DFT results

When the (001) surface of GaLiO₂ (I4₁/amd) (film thickness 10.7 Å) is calculated with r2SCAN, the calculated energy gap is 2.2 eV. In the lab, bulk GaLiO2 (orthorhombic, Pna21) shows a band gap of 5.6 eV.
When GaAl₃Sc₄O₁₂ (R3) is calculated with r2SCAN0, the calculated energy gap is 7.5 eV.
We ran r2SCAN+D4 on a (112̄0) slab of B₂NP (slab thickness of about 7 Å, indexed in the ordered cell, P atoms nearest the surface replaced with As) and found that its calculated energy gap is 0.6 eV.
When Ge₃SSeTe (Cm) is calculated with r2SCAN (remark: doubtful: the gap is so narrow that the bands may be crossed or inverted), the calculated energy gap is 0.1 eV.
We ran PBE0@PBE on a two-dimensional crystal of CdI2-type HfSe₂ (1 monolayer) and found that its calculated energy gap is 2.0 eV. Measurements on bulk HfSe2 (P-3m1) find a band gap of 1.1 eV.
When the (112̄0) surface of AlGa₂As₂Sb (P3m1) (film thickness 8.3 Å) is calculated with HSE06+D3(BJ), the calculated energy gap is 1.5 eV.
We ran PBEsol on the (110) surface of Li₂ClBr (P4/mmm) (film thickness 16.0 Å) and found that its calculated energy gap is 5.3 eV.
We ran PBE0@PBE on scheelite-type ReAgO₄ and found that its calculated energy gap is 4.5 eV.
When FeGaF5 (C2/m) is calculated with LDA, the calculated energy gap is 0.0 eV.
We ran LDA on the (001) surface of Au₂Cu (C2/c) (film thickness 4.6 Å) and found that its calculated energy gap is 0.0 eV.
When ThTe₂I₂ (C2/m) is calculated with r2SCAN+rVV10, the calculated energy gap is 1.0 eV.
When the (100) surface of Al₂InP₂As (Imm2) (film thickness 6.0 Å) is calculated with HSE06@PBE, the calculated energy gap is 1.1 eV.
We ran PBEsol+D3(BJ) on the (110) surface of rock-salt ZnO (Fm3̄m) (film thickness 9.1 Å) and found that its calculated energy gap is 0.0 eV. Measurements on bulk ZnO (P63mc) find a band gap of 3.44 eV (0 K).
We ran PBE on a (110) film of V2CB (about 8 Å thick ({100} on the underlying cubic axes)) and found that its calculated energy gap is 0.0 eV.
We ran PBE0@PBE on the (0001) surface of low quartz (SiO₂) (film thickness 10.9 Å) and found that its calculated energy gap is 6.5 eV. Experimentally, bulk SiO2 (hexagonal, P3121) has a band gap of 8.9 eV (direct).
We ran r2SCAN+rVV10 on the (100) surface of NiRu₅ (Pmn2₁) (film thickness 4.1 Å) and found that its calculated energy gap is 0.0 eV.
We ran HSE06 on a two-dimensional crystal of GeSb₂Se₄ (R3m) (layer count 2) (remark: doubtful: the step to a band edge, which was taken from another method's bands, may not hold here) and found that its calculated energy gap is 0.0 eV.
We ran vdW-DF-cx on the (111) surface of L12 NbCo3 (Pm-3m) (10.3 Å film) and found that its calculated energy gap is 0.0 eV.
When the (112̄0) surface of GeSiCSn (P3m1) (film thickness 3.7 Å) is calculated with PBE, the calculated energy gap is 0.8 eV.
We ran HSE06 on Li2TaNbO6 (R3) and found that its calculated energy gap is 5.0 eV.
We ran HSE06@PBE on MoHfO₅ (Cm) (remark: doubtful: the cells may differ in a second way, such as a distortion that only some of them made, so their differences needn't come from the stated change) and found that its calculated energy gap is 2.5 eV.
When the (100) surface of HfO₂ (P4₂/nmc) (film thickness 7.0 Å) is calculated with PBE0@PBE, the calculated energy gap is 6.2 eV. When bulk HfO2 (P21/c) is measured, the band gap is 5.9 eV.
We ran r2SCAN+D3(BJ) on zinc-blende GaN and found that its calculated energy gap is 2.1 eV. Experiment gives GaN (F-43m) a band gap of 3.28 eV.
We ran PBE on SnZrO₄ (Cmmm) and found that its calculated energy gap is 2.4 eV.
We ran LDA on Al5InSb6 (P31m) and found that its calculated energy gap is 0.8 eV.
We ran HSE06 on the (001) surface of rock-salt PbTe (Fm-3m) (16.1 Å film) and found that its calculated energy gap is 1.2 eV. Experiment gives bulk PbTe (Fm-3m) a band gap of 0.3 eV (298 K).
We ran HSE06@PBE on ZrHf₃Sr₂Ba₂O₁₂ (P4mm) and found that its calculated energy gap is 5.4 eV.
We ran PBE+D3 on the (010) surface of CdAs (Pbca) (film thickness 11.7 Å) and found that its calculated energy gap is 0.5 eV.
When the (11-20) surface of InAlAs2 (P3m1) (8.3 Å film) is calculated with HSEsol, the calculated energy gap is 2.1 eV.
We ran LDA on the (010) surface of SiGe (Amm2) (5.9 Å slab, dangling bonds saturated with H) and found that its calculated energy gap is 1.3 eV. When Si0.5Ge0.5 (alloy, amorphous) is measured, the optical gap is 1.43 eV (film, hydrogenated a-Si,Ge:H, about 50 at.% Ge, magnetron sputtered, Tauc plot).
We ran LDA on the (112̄0) surface of In₂NP (P3m1) (film thickness 3.8 Å) and found that its calculated energy gap is 1.6 eV.
We ran PBE on the (112̄0) surface of ilmenite-type TiZnO₃ (R3̄) (film thickness 5.1 Å) and found that its calculated energy gap is 2.8 eV. In experiments on bulk TiZnO3 (R-3), the band gap is 3.1 eV.